First-principles data

* MAX-phase V2GeC: PBE+D3 cell volume per atom 11.5 Å3/atom
* LaTi2Al20 intermetallic (space group Fd-3m): LAK cell volume per atom 17.2 Å3/atom; vs experiment: volume 17.52 Å³/atom (298 K, diffraction)
* spinel silicon nitride, on the r2SCAN structure: HSE06 hybrid DFT theoretical band gap 4.74 eV; vs experiment: band gap 5.05 eV
* silver palladium oxide (Ag2PdO2) (space group Immm), on the r2SCAN structure: G0W0@r²SCAN theoretical band gap 0.90 eV
* Au2HfAl intermetallic (space group Fm-3m): revPBE+D3 lattice parameter a 6.519 Å; vs experiment: a = 6.55 Å (Cu2AlMn type, from two-phase alloy of this nominal composition, X-ray powder diffraction)
* half-Heusler BiPdGd: optB88-vdW formation energy -0.95 eV per atom
* chalcopyrite copper gallium sulfide (space group I-42d): HSE06 hybrid DFT NAC-corrected ω_max at Γ 396 cm^-1
* titanite (calcium titanium silicate) (space group C2/c): revPBE single-crystal elastic constant C33 227 GPa, single-crystal elastic constant C44 54.8 GPa, single-crystal elastic constant C66 69.9 GPa
* SnGeS3 (space group P2_1/c): HSE06 hybrid DFT cell volume per atom 27.8 Å3/atom; vs experiment: volume 24.47 Å³/atom (diffraction)
* Li6Rb5B11O22 (space group C2): B3LYP formation energy -2.57 eV per atom
* rock-salt uranium monoxide: RPBE (remark: in its own antiferromagnetic order) magnetization M 0.00 μB/atom
* rhombohedral bismuth selenide: MS2 shear modulus (isotropic average) 14.0 GPa, effective isotropic Young modulus Y 34.4 GPa, ν_iso 0.229, single-crystal elastic constant C11 73.9 GPa, single-crystal elastic constant C12 20.8 GPa, single-crystal elastic constant C13 9.6 GPa; vs experiment: Bi2Se3 (R-3m): Young's modulus 110.2 GPa (Se-deficient, Bi-rich, c-axis-oriented film on InP(111), nanoindentation)
* vysotskite (palladium sulfide): LAK cell volume per atom 18.5 Å3/atom; vs experiment: volume 17.08 Å³/atom (diffraction)
* Ca4LaO(BO3)3 (space group Cm): DFT (PBE) theoretical lowest direct bandgap 4.32 eV
* monoclinic perovskite bismuth manganite (space group C2/c): r²SCAN+D4 formation energy -1.73 eV per atom
* B1 strontium oxide: BLYP single-crystal elastic constant C33 149 GPa, single-crystal elastic constant C44 55.3 GPa, single-crystal elastic constant C66 55.3 GPa; vs experiment: C44 59 GPa (cubic, single crystal, 300 K)
* σ-AlTa2 (space group P4_2/mnm): revPBE+D3 lattice parameter a 9.801 Å, unit cell dimension c 5.145 Å; vs experiment: a = 9.828, c = 5.232 Å (Nb2Al type)
* trigonal magnesium antimonide, on the r2SCAN+rVV10 structure: PBE0 theoretical band gap 1.21 eV; vs experiment: band gap 0.82 eV (0 K)
* chalcopyrite silver aluminum sulfide: r²SCAN0 theoretical band gap 4.21 eV; vs experiment: band gap 3.13 eV (single crystal, room-temperature gap)
* CrOCl (space group Pmmn): HSEsol lattice parameter a 3.157 Å, lattice parameter b 3.828 Å, unit cell dimension c 8.210 Å; vs experiment: a = 3.179 Å (on the paper's own axes)
* RhGa3 (space group P42/mnm): OFR2 lattice parameter a 6.452 Å, unit cell dimension c 6.542 Å; vs experiment: a = 6.481, c = 6.527 Å (powder XRD)
* alpha-boron suboxide: rVV10 formation energy -0.74 eV per atom
* scheelite-type SrMoO4 (space group I41/a): SCAN formation energy -2.78 eV per atom; vs experiment: formation enthalpy -1561.1 kJ/mol (298 K)
* platinum manganese (space group P4/mmm): vdW-DF3-opt2 lattice parameter a 2.782 Å, unit cell dimension c 3.692 Å; vs experiment: a = 2.726, c = 3.712 Å (diffraction)